crystal & symmetry & theory & C$_{33}$ [GPa] & C$_{44}$ [GPa] & C$_{66}$ [GPa] & experimental value \\
\hline
rocksalt LiBr & - & r2SCAN0 & 48.6 & 21.7 & 21.7 & C44 = 19.1 GPa (single crystal, 298 K) \\
rhombohedral Sb & R-3m & vdW-DF3-opt2 & 44.3 & 35.3 & 36.4 & C33 = 44.98 GPa (trigonal, single crystal), C44 = 39.3 GPa (single crystal, 295 K), C66 = 34.2 GPa (single crystal, 298 K) \\
dolomite CaMg(CO$_3$)$_2$ & R$\bar{3}$ & vdW-DF-cx & 108 & 41.2 & 66.9 & C33 = 115 GPa (Brillouin scattering), C44 = 39.8 GPa (dolomite) \\
Ta$_2$AlC MAX phase & - & HSEsol & 364 & 172 & 112 & - \\
Be3Al2Si6O18 & P6/mcc & vdW-DF3-opt2 & 269 & 60.3 & 83.2 & C33 = 265 GPa (beryl, single crystal, 298 K, sea green beryl), C44 = 66.1 GPa (hexagonal, single crystal, 298 K), C66 = 86.6 GPa (beryl, single crystal, bending and twisting rods) \\
chalcopyrite AgGaS$_2$ & I$\bar{4}$2d & rVV10 & 72.1 & 21.7 & 30.0 & C33 = 75.8 GPa (tetragonal, single crystal, 298 K), C44 = 24.1 GPa (tetragonal, single crystal, 298 K), C66 = 30.8 GPa (chalcopyrite, Brillouin scattering) \\
rhombohedral perovskite PrAlO$_3$ & - & rev-vdW-DF2 & 404 & 122 & 110 & - \\
NaTl-type LiIn & - & HSE06+D3 & 62.9 & 49.0 & 49.0 & C44 = 26.66 GPa (single crystal, 293 K, ultrasonic) \\
alpha-Fe$_2$O$_3$ & R$\bar{3}$c & vdW-DF-cx & 272 & 72.5 & 78.7 & C33 = 299.2 GPa (single crystal, 298 K, ultrasonic), C44 = 85.69 GPa (hematite, single crystal, 298 K), C66 = 93.5 GPa (hematite, single crystal) \\
rocksalt SrO & Fm$\bar{3}$m & optB88-vdW & 183 & 53.8 & 53.8 & C44 = 56 GPa \\
corundum (Al$_2$O$_3$) & - & vdW-DF2 & 443 & 118 & 147 & C33 = 497 GPa (sapphire (corundum), 298 K), C44 = 147 GPa (trigonal, single crystal, 298 K, adiabatic), C66 = 168 GPa (sapphire, single crystal) \\
SmScO$_3$ & Pnma & r2SCANh & 305 & 90.9 & 111 & - \\